First-principles data

[HSE06] Cs3TaS4 (I-43m): formation energy per atom = -1.38 eV atom⁻¹
[PBE] Ni1 S1 Si1 (P2_13): density = 4.65 g/cc, signed distance to the hull of all other phases (positive above) = 208 meV atom⁻¹, E_coh = 4.53 eV atom⁻¹
[r2SCAN+U] Cd1 F5 Ni1 (P-1): maximum local magnetic moment = 0.93 μ_B, saturation magnetisation μ_0M_s = 0.00 T, energy gain of the FM state over the most stable alternative spin configuration = -17 meV per magnetic atom
[r²SCAN] Ag2 Ge1 Se4 Sr1 (I222): density = 5.57 g/cc, signed distance to the hull of all other phases (positive above) = -8 meV atom⁻¹, E_coh = 3.49 eV atom⁻¹
[PBE] Na2Mn3Cl8 (R-3m): density = 2.55 g/cc, signed distance to the hull of all other phases (positive above) = 4 meV atom⁻¹, E_coh = 3.29 eV atom⁻¹
[PBE] Li1 Si1 Y1 (P-62m): average volume per atom = 20.0 Å^3/atom
[r2SCAN+rVV10] Ag1 Na2 Sb1 (Cmcm): average volume per atom = 25.7 Å^3/atom [observed: volume = 26.50 Å³/atom (diffraction)]
[r²SCAN] Nb2 Ru1 (I4/mmm): net spin moment = 0.00 Bohr magnetons per atom
[r²SCAN] Bi2 Pb1 Pd1 (Cmce): average volume per atom = 26.7 Å^3/atom
[r²SCAN] Cu2 Ge1 O4 (P4/nmm): net spin moment = 0.00 Bohr magnetons per atom
[PBEsol+DMFT at 600 K, paramagnetic] Co1 Mn1 Se2 (P-4m2), double counting: following, kelvin: 600: paramagnetic bandgap E_g calculated with DMFT = 2.6 eV, max. long-lived local moment m_z (DMFT, PM phase) = 4.8 μ_B, largest equal-time local moment ⟨m_z²⟩^(1/2) from dynamical mean-field theory (DMFT) = 4.79 μ_B
[r2SCAN+U fit to orders, mean field] Ba1 Co1 O2 (P3_121): MFA antiferromagnetic transition temperature T_N by energy-mapping analysis = 281 K
[r2SCAN+U] Cr1 O6 Os1 Sr2 (P4/mcc): weak magnetic polarization (μ0M) = 16.7 mT
[PBEsol+DMFT at 600 K with a fixed double counting] Fe4 Ni1 P1 (P-3m1), double counting: fixed, kelvin: 600: share of the density of states projected onto magnetic ions at the poorer gap edge in dynamical mean-field theory (0 if there is no gap or a wide band sets it) = 0.0 %
[optB86b-vdW] Pd1 S5 Si2 (Amm2): average volume per atom = 24.3 Å^3/atom
[r2SCAN+rVV10] Ag3 K1 S2 (Fd-3m): average volume per atom = 22.6 Å^3/atom